First-principles data

Compound & Space group & System & observed & Functional & Remark & Result \\
\hline
ScInAl2N4 & I-4 & - & - & revPBE & - & computed widest gap near the Fermi level 2.683 eV; computed gap between filled and empty levels 2.683 eV \\
ordered Al1.5Ga0.5O3 & Cm, monoclinic & - & - & PET-OMAD-S (machine-learned potential) & - & bulk modulus 179 GPa \\
Si8C7Ge & Pm & - & - & PBE & - & lattice constant a 5.560 Å; lattice constant b 3.151 Å; lattice constant c 10.57 Å \\
ordered Cd0.6Zn0.4S0.8Te0.2 & Cm, monoclinic & manganese dopant on a zinc site (next to 1 S and 3 Te), 1 of 6 replaced & - & LDA & - & substitution energy 1.45 eV \\
SnPb & F-43m, cubic & neutral vacant tin site, 32-site supercell & - & PBE & - & mean outward shift of the defect site's first shell of neighbours -0.615 Å; largest shift of a host atom 0.615 Å \\
ordered Ba0.5Ca0.5NbO3 & P4mm, tetragonal & - & - & PBEsol & - & volume 13.4 Å³/atom \\
WNbSe2Te2 & P3m1 & neutral Nb vacancy, 24-atom cell, from the pure elements & - & optB88-vdW & doubtful: it includes the strain energy of another functional's geometry & formation energy 2.38 eV \\
β-antimony(III) oxide & - & - & band gap 3.32 eV (powder, UV-Vis diffuse reflectance) & PBEsol+D3(BJ) & - & computed smallest direct gap 1.838 eV \\
TiVAl2O6 & R-3 & - & - & PBE & - & computed gap between filled and empty levels 0.000 eV \\
ZnCs2S2O6 & R-3m, rhombohedral & - & - & PBEsol & - & lattice constant a 5.410 Å; lattice constant c 21.47 Å; density 4.498 g/cm³; mean distance to the nearest neighbour 1.875 Å; mean distance from Cs to its 16 nearest neighbours 3.389 Å \\
AlGaInBP4 & Cm, monoclinic & - & - & PBEsol & - & density 3.785 g/cm³; mean distance to the nearest neighbour 2.186 Å; lattice constant a 12.50 Å; lattice constant b 3.732 Å; lattice constant c 6.595 Å; β of the conventional cell 99.22 ° \\
ordered In0.5Ga0.5As0.375P0.625 & Amm2, orthorhombic & - & - & r2SCAN & - & density 4.867 g/cm³; mean distance to the nearest neighbour 2.444 Å; lattice constant a 4.063 Å; lattice constant b 16.28 Å; lattice constant c 11.53 Å; mean distance from As to its 4 nearest neighbours 2.512 Å \\